Calculated properties

rock-salt thorium nitride [Fm-3m]; PBEsol; 300 K nanowire resistivity for a square cross section 8 nm on a side: 21.5 μΩ-cm
SrGaSiH [P3m1]; HSE06; theoretical smallest valence-to-conduction band separation at the same k-point: 1.72 eV
Cs2LiAlAs2 [Ibam]; r2SCAN+rVV10; magnetic moment: 0.00 Bohr magnetons per atom
Ba3CaBr8 [P-43m]; r2SCAN+rVV10; crystallographic density D_x: 4.20 g/cm³; energy of cohesion: 4.17 eV/atom
phosphoryl nitride [Pnma]; PBEsol; electronic contribution to the dielectric constant: 2.84; lowest zone-centre optical mode frequency: -131 cm⁻¹; maximum phonon frequency ω_max at Γ (with NAC): 1584 cm⁻¹
BaPd3In2 [P6mm]; r2SCAN; theoretical band gap: 0.00 eV
Li4Si2H [Cmmm]; r2SCAN; volume per atom: 13.0 Å³ per atom
CsNb2HO5 [Pna21]; r2SCAN; magnetic moment: 0.00 Bohr magnetons per atom
CuMg2I2Br3 [P21/m]; r2SCAN+rVV10; electron DOS mass: 0.32 m₀; minimum directional electron effective mass: 0.30 m₀; electron effective mass in the heaviest direction: 0.39 m₀; energy separation to the next conduction band at the CBM: 0.90 eV; valence-band DOS effective mass: 2.27 m₀; smallest principal effective mass of holes: 0.40 m₀
Ca3GeBr2 [Immm]; HSE06; theoretical band gap: 0.61 eV
thorium tritelluride [Cmcm]; rev-vdW-DF2; theoretical band gap: 0.00 eV
CuSc3SiS7 [P63]; r2SCAN; volume per atom: 18.3 Å³ per atom
Rb2AgSbCl6 [Fm-3m]; r2SCAN+rVV10, calibrated; IS (121Sb): -10.37 mm/s
CsRb3AgSb [Cmcm]; HSE06; theoretical smallest valence-to-conduction band separation at the same k-point: 0.83 eV
rock-salt tin antimonide [Fm-3m]; r2SCAN; crystallographic density D_x: 6.92 g/cm³; energy relative to the most stable decomposition products: 40 meV per atom; energy of cohesion: 2.88 eV/atom; electronic DOS g(E_F): 0.38 per eV per atom; vs lab value: density 6.94 g/cm³ (B1)
lithium nitrate [R-3c]; DD-r2SCANH; theoretical band gap: 7.83 eV
BaAuP [P213]; r2SCAN+rVV10; volume per atom: 25.5 Å³ per atom
BiGaO3 [Pc]; r2SCAN (remark: without LO-TO splitting); top zone-centre optical mode: 821 cm⁻¹
(H3O)Ge2HBr2 [R3m]; HSE06; theoretical band gap: 1.09 eV
KSrBiIBr [P4/nmm]; r2SCAN+rVV10; formation energy from the elements: -1.58 eV/atom
dithallium tritelluride [Pnma]; r2SCAN; volume per atom: 36.1 Å³ per atom; vs lab value: Tl2Te3 (Cc): volume 32.91 Å³/atom (diffraction)
ScTa3C4 [Pm-3m]; r2SCAN; volume per atom: 11.3 Å³ per atom
potassium calcium triiodide [R3c]; r2SCAN+rVV10, averaged at 300 K; average hole effective mass: 1.56 m₀
LiCu2Al [Fm-3m]; r2SCAN; volume per atom: 12.4 Å³ per atom
BaPb4Se5 [I4/m]; r2SCAN+rVV10; formation energy from the elements: -1.00 eV/atom
LiMgCdSn [F-43m], wavelength: 250, thickness: 10; PBEsol, from the optical spectrum; Drude plasma frequency: 6.87 eV
Bi3SIBr2 [C2/m]; r2SCAN+rVV10; theoretical band gap: 0.76 eV
PbGeTeO6 [P312]; a calculation of effective masses (r2SCAN on HSE06's structure, without spin-orbit coupling); smallest principal effective mass of holes: 0.45 m₀; effective hole mass m_h* along the direction of largest mass: 0.97 m₀; energy separation to the next band at the valence band maximum: 1.42 eV; minimum interband spacing to the next-higher band over near-edge electron states: 2.54 eV; smallest energy separation to the next band among states near the valence band maximum: 1.27 eV; energy separation between the CBM and the opposite-spin conduction band edge: 0.00 eV
YNiGa2 [Cmcm]; r2SCAN; volume per atom: 17.1 Å³ per atom; vs lab value: volume 17.18 Å³/atom (diffraction)
LiInHfBr6 [R3], gap: HSE06, wavelength: 589, thickness: 500; r2SCAN with independent particles and HSE06's gap; ion-clamped dielectric constant within the independent-particle approximation (IPA): 4.02
ScAlSi [Cmcm]; r2SCAN, from the optical spectrum; Drude plasma frequency: 4.18 eV
CsPd2As2 [C2/m]; r2SCAN; r2SCAN square-wire resistivity ρ (w = 8 nm, T = 300 K): 37.7 μΩ-cm